{"formula": "Zr3TiS8", "sg": "Pmm2", "xc": "DFT (LDA)", "mean atomic volume [Å^3/atom]": 18.9}
{"formula": "simple cubic antimony", "case": "at 1 GPa", "xc": "DFT-PBEsol", "DOS within ~0.2 eV of E_F [states/eV per atom]": 0.471, "⟨v_F⟩ [10⁵ m/s]": 16.28}
{"formula": "InGa4AlN6", "sg": "#8", "xc": "DFT (r2SCAN)", "m_h* (harmonic average over directions) [m_0]": 0.563}
{"formula": "V3W4N7", "sg": "P3m1", "case": "+0.8% uniaxial strain along [0001]", "xc": "DFT-PBEsol", "DOS within ~0.4 eV of E_F [states/eV per atom]": 0.422, "strain energy per atom [meV/atom]": 1.374, "uniaxial stress σ (positive in tension) [GPa]": 5.940}
{"formula": "vanadium dioxide (VO2)", "sg": "#87", "case": "at 10 GPa", "xc": "DFT-PBE", "largest local spin magnetic moment μ_spin [μ_B]": 0.755}
{"formula": "Cs2Zn3N2Se", "sg": "#191", "xc": "DFT-PBE", "a-axis lattice constant [Å]": 6.315, "D_calc [g/cm³]": 3.859, "average distance from each atom to its closest neighbor [Å]": 2.481}
{"formula": "ordered PbGe0.75Sn0.25", "sg": "#160", "xc": "PET-MAD-S 1.6 (machine-learned potential)", "mean atomic volume [Å^3/atom]": 33.7}
{"formula": "ordered Mg0.25Zn0.75S", "sg": "#156", "xc": "DFT-PBEsol", "minimum optical phonon frequency ω_min at the Γ point (imaginary modes negative) [cm^-1]": 49.25, "average electronic part of the relative permittivity": 5.499, "polarization-averaged long-wavelength refractive index": 2.345, "linear birefringence (e-ray index minus o-ray index)": -0.007}
{"formula": "LiIrIn2", "sg": "Fm-3m", "observed": "a = 6.464 Å (diffraction)", "xc": "DFT-PBE", "D_calc [g/cm³]": 10.24, "average distance from each atom to its closest neighbor [Å]": 2.826, "a-axis lattice constant [Å]": 6.527, "Ir-site bond length averaged over the 8 nearest neighbours [Å]": 2.826}
{"formula": "Cr3Hf2ZrN6", "sg": "#38", "case": "at 4 GPa", "xc": "rSCAN", "DOS within ~0.4 eV of E_F [states/eV per atom]": 0.275, "near-E_F spin polarization [%]": 10.69, "largest local spin magnetic moment μ_spin [μ_B]": 2.824}
{"formula": "ordered ZrS0.5Se1.5", "sg": "#156", "xc": "PBE+D3(BJ)", "Hill-averaged shear modulus G_H [GPa]": 26.38, "Young's modulus (Voigt–Reuss–Hill average) [GPa]": 63.89, "elastic stiffness coefficient c11 [GPa]": 115.5, "elastic stiffness coefficient c12 [GPa]": 23.24, "elastic stiffness coefficient c13 [GPa]": 9.84}
{"formula": "TaBiV2O10", "sg": "#6", "xc": "DFT-PBE", "shortest Bi nearest-neighbour distance [Å]": 2.058, "first-shell Bi bond distance (max.) [Å]": 2.316}